r2SCAN run on α-Fe6Ga5 finished: mean atomic volume = 13.2 Å³ per atom
r2SCAN run on Ba14 K1 La1 O40 Sc16 (Pm, no. 6) finished: mean atomic volume = 15.5 Å³ per atom
r2SCAN run on Ag3 P6 Sn5 (I-43m, no. 217) finished: mean atomic volume = 23.3 Å³ per atom
r2SCAN run on ordered Sn0.1Ge0.9 (P21, no. 4) finished: mean atomic volume = 24.0 Å³ per atom
r2SCAN run on Al35 B12 N48 Sb1 (P1, no. 1) finished: mean atomic volume = 9.7 Å³ per atom
r2SCAN run on La1 Mo2 N9 W4 (Amm2, no. 38) finished: mean atomic volume = 12.1 Å³ per atom
r2SCAN run on Ga3 La4 (I-43d, no. 220) finished: mean atomic volume = 29.6 Å³ per atom
r2SCAN+rVV10 run on H2 K1 S3 (P1, no. 1) finished: mean atomic volume = 22.0 Å³ per atom
r2SCAN run on Cs1 Ge2 Ir4 La1 Si2 (P4mm, no. 99) finished: mean atomic volume = 21.5 Å³ per atom
r2SCAN+rVV10 run on GeAsSe (Pnna) finished: mean atomic volume = 25.7 Å³ per atom; vs lab value: volume = 24.94 Å³/atom (diffraction)
r2SCAN run on Al2 Au2 La1 (P4/nmm, no. 129) finished: mean atomic volume = 20.8 Å³ per atom
r2SCAN run on Al3 O6 Ru1 (P2, no. 3) finished: mean atomic volume = 9.0 Å³ per atom